Relaxed structures from a DFT study of Ir on C's site in Si2CN4 (Aea2)

They can include metastable forms and reference structures, such as a clean host or a free molecule. Learned potentials proposed many of the starting structures, and made any amorphous part.

A periodic cell (C11IrN48Si24, charge -1), relaxed in DD-RSH-CAM with forces of up to 0.16 eV/Å left:
84
Lattice="10.9346 0 0 5.4673 -6.963 -7.2743 5.4673 6.963 -7.2743" pbc="T T T"
C 16.386 0 -14.376
Ir 10.998 -0.462 -14.045
N 19.273 -1.196 -11.864
C 13.767 0.037 -11.876
C 19.096 -0.018 -11.911
N 13.482 1.194 -11.895
N 18.898 1.159 -11.902
N 14.081 -1.111 -11.804
Si 7.65 -4.139 -9.714
Si 13.131 -4.126 -9.712
Si 10.386 -2.834 -9.714
Si 15.862 -2.801 -9.715
Si 11.445 2.818 -9.708
Si 16.903 2.836 -9.695
Si 8.704 4.146 -9.707
Si 14.184 4.162 -9.699
N 10.714 -1.181 -9.519
N 16.179 -1.155 -9.491
C 10.918 -0.007 -9.535
C 16.369 0.019 -9.515
N 11.121 1.169 -9.503
N 16.558 1.195 -9.497
N 17.115 -3.683 -8.961
N 11.629 -3.748 -8.942
N 8.894 -3.219 -8.945
N 14.359 -3.189 -8.946
N 7.48 3.203 -8.945
N 12.944 3.219 -8.948
N 10.206 3.748 -8.945
N 15.678 3.776 -8.943
N 16.372 -5.737 -7.314
Si 5.943 -4.153 -7.309
Si 11.454 -4.144 -7.28
Si 8.703 -2.839 -7.281
Si 14.182 -2.806 -7.278
Si 7.645 2.796 -7.279
Si 13.12 2.836 -7.28
Si 10.367 4.146 -7.28
Si 15.895 4.206 -7.255
N 11.117 -5.788 -7.075
N 8.377 -1.192 -7.067
N 13.791 -1.17 -7.074
C 8.237 -0.009 -7.103
C 13.617 0.008 -7.096
N 8.111 1.176 -7.101
N 13.433 1.185 -7.079
N 10.722 5.788 -7.09
N 6.105 3.033 -6.565
N 7.469 -3.769 -6.527
N 12.954 -3.761 -6.519
N 10.212 -3.218 -6.521
N 15.689 -3.137 -6.527
N 11.604 3.211 -6.527
N 8.856 3.787 -6.518
N 14.353 3.761 -6.525
N 6.176 5.446 -5.691
Si 13.117 -4.159 -4.853
Si 7.646 -4.138 -4.862
Si 4.914 -2.809 -4.857
Si 10.382 -2.821 -4.856
Si 5.992 2.81 -4.865
Si 11.445 2.818 -4.859
Si 14.182 4.135 -4.861
Si 8.717 4.19 -4.848
N 10.723 -1.179 -4.658
C 10.915 -0.003 -4.676
N 11.108 1.172 -4.663
N 5.239 -1.174 -4.587
C 5.478 -0.005 -4.596
N 5.722 1.159 -4.553
N 6.145 -3.756 -4.099
N 11.615 -3.754 -4.094
N 3.414 -3.217 -4.097
N 8.875 -3.187 -4.098
N 7.484 3.247 -4.096
N 12.949 3.191 -4.111
N 4.724 3.691 -4.083
N 10.217 3.746 -4.099
N 2.908 -1.174 -2.231
N 8.376 -1.159 -2.206
C 2.707 0.002 -2.247
C 8.189 0.018 -2.239
N 2.524 1.178 -2.24
N 7.986 1.191 -2.246

A periodic cell (C11IrN48Si24, charge +2, atomic moments summing to 0.8 μB), relaxed in r2SCAN with forces of up to 0.12 eV/Å left:
84
Lattice="10.9346 0 0 5.4673 -6.963 -7.2743 5.4673 6.963 -7.2743" pbc="T T T"
C 16.372 0.022 -14.343
N 19.349 -1.212 -12.095
C 19.122 -0.036 -11.951
N 13.755 -1.135 -11.887
C 13.7 0.069 -11.858
N 18.905 1.141 -11.789
N 13.645 1.275 -11.769
Si 7.694 -4.102 -9.714
Si 13.084 -4.064 -9.716
Si 15.845 -2.774 -9.72
Si 10.4 -2.749 -9.719
Si 16.989 2.791 -9.702
Si 11.471 2.883 -9.695
Si 8.731 4.173 -9.707
Si 14.272 4.184 -9.66
N 10.701 -1.102 -9.531
C 10.946 0.077 -9.479
N 16.014 -1.134 -9.406
C 16.317 0.029 -9.413
N 11.189 1.255 -9.375
N 16.593 1.201 -9.346
N 17.142 -3.623 -8.968
N 10.253 3.852 -8.956
N 11.627 -3.676 -8.931
N 14.391 -3.309 -8.931
N 8.911 -3.153 -8.95
N 7.546 3.175 -8.944
N 12.976 3.339 -8.932
N 15.766 3.758 -8.914
N 16.554 -5.761 -7.507
Si 11.435 -4.125 -7.274
Si 6.042 -4.029 -7.328
Si 14.179 -2.892 -7.265
Si 8.743 -2.811 -7.274
Si 13.068 2.747 -7.3
Si 7.759 2.772 -7.286
Si 10.408 4.182 -7.27
N 13.376 1.094 -7.219
Si 15.865 3.81 -7.213
N 10.98 -5.74 -7.138
C 13.612 -0.084 -7.137
N 13.842 -1.264 -7.021
N 8.279 -1.222 -6.967
C 8.268 -0.018 -7.037
N 8.261 1.188 -7.042
N 10.841 5.784 -6.958
N 5.196 5.5 -6.622
N 12.97 -3.862 -6.519
N 7.529 -3.815 -6.518
N 15.696 -3.27 -6.511
N 10.247 -3.144 -6.5
N 6.214 2.983 -6.509
N 11.592 3.157 -6.527
N 14.364 3.548 -6.495
N 8.878 3.841 -6.537
Si 14.212 4.097 -4.868
Si 8.722 4.214 -4.87
Si 13.123 -4.188 -4.833
Si 7.701 -4.102 -4.814
Si 4.925 -2.851 -4.842
Si 10.432 -2.762 -4.837
Si 6.018 2.76 -4.801
Si 11.442 2.853 -4.84
N 5.292 -1.218 -4.655
N 10.875 -1.156 -4.588
C 5.478 -0.032 -4.587
C 10.958 0.048 -4.575
N 5.675 1.153 -4.453
N 11.035 1.249 -4.47
N 6.17 -3.776 -4.099
N 11.611 -3.786 -4.091
N 3.415 -3.21 -4.1
N 8.883 -3.035 -4.071
N 7.529 3.208 -4.106
N 12.969 3.199 -4.105
N 4.79 3.76 -4.106
N 10.24 3.865 -4.12
N 7.774 1.148 -2.258
N 2.845 -1.167 -2.205
C 2.697 0.031 -2.207
C 8.252 0.081 -2.135
N 2.511 1.223 -2.139
N 8.908 -0.986 -1.913
Ir 10.429 -0.324 -0.639

A periodic cell (C11IrN48Si24, charge -2, atomic moments summing to 0.8 μB), relaxed in r2SCAN with forces of up to 0.15 eV/Å left:
84
Lattice="10.9346 0 0 5.4673 -6.963 -7.2743 5.4673 6.963 -7.2743" pbc="T T T"
C 16.399 0.012 -14.364
Ir 21.057 0.032 -13.504
C 19.535 0.065 -12.232
N 13.877 -1.153 -11.864
N 19.34 -1.19 -11.863
C 13.693 0.035 -11.906
N 13.544 1.231 -11.869
N 18.841 1.089 -11.809
Si 7.668 -4.122 -9.723
Si 13.173 -4.112 -9.717
Si 10.422 -2.833 -9.75
Si 15.885 -2.762 -9.732
Si 11.478 2.83 -9.734
Si 16.941 2.855 -9.719
Si 8.731 4.142 -9.733
Si 14.227 4.171 -9.704
N 10.773 -1.191 -9.509
N 16.169 -1.123 -9.489
C 10.947 0.001 -9.543
C 16.359 0.065 -9.491
N 11.141 1.192 -9.489
N 16.505 1.256 -9.406
N 11.662 -3.75 -8.965
N 17.13 -3.657 -8.966
N 8.93 -3.214 -8.967
N 14.384 -3.146 -8.965
N 7.524 3.185 -8.963
N 12.991 3.198 -8.976
N 10.25 3.782 -8.972
N 15.742 3.839 -8.954
Si 11.507 -4.133 -7.295
Si 5.936 -4.036 -7.287
Si 8.752 -2.848 -7.301
Si 14.192 -2.79 -7.282
Si 7.702 2.774 -7.303
Si 13.141 2.83 -7.296
Si 10.4 4.155 -7.299
Si 15.935 4.094 -7.228
N 11.072 -5.756 -7.101
N 16.044 -5.454 -7.107
N 13.604 -1.214 -7.092
C 8.312 -0.017 -7.117
C 13.534 -0.012 -7.103
N 8.284 1.188 -7.127
N 13.429 1.184 -7.057
N 8.36 -1.22 -7.046
N 10.765 5.782 -7.044
N 7.509 -3.782 -6.554
N 15.754 -2.889 -6.551
N 6.16 2.923 -6.571
N 8.881 3.803 -6.55
N 5.634 5.503 -6.607
N 13.02 -3.817 -6.542
N 10.271 -3.178 -6.543
N 11.622 3.2 -6.55
N 14.384 3.704 -6.545
Si 13.166 -4.271 -4.858
Si 7.672 -4.117 -4.876
Si 10.431 -2.814 -4.865
Si 6.042 2.777 -4.864
Si 11.489 2.851 -4.867
Si 8.744 4.183 -4.88
Si 14.229 4.195 -4.884
Si 4.916 -2.769 -4.845
C 10.931 0.026 -4.65
N 10.785 -1.171 -4.633
N 11.07 1.224 -4.618
C 5.51 -0.012 -4.456
N 5.811 1.151 -4.456
N 5.217 -1.177 -4.366
N 11.646 -3.765 -4.118
N 6.164 -3.741 -4.129
N 3.42 -3.209 -4.122
N 8.904 -3.152 -4.118
N 7.544 3.219 -4.119
N 13.004 3.174 -4.127
N 4.794 3.692 -4.118
N 10.263 3.822 -4.131
N 2.889 -1.188 -2.204
N 8.342 -1.17 -2.212
C 2.683 0.001 -2.202
C 8.218 0.029 -2.22
N 2.48 1.19 -2.156
N 8.064 1.223 -2.202
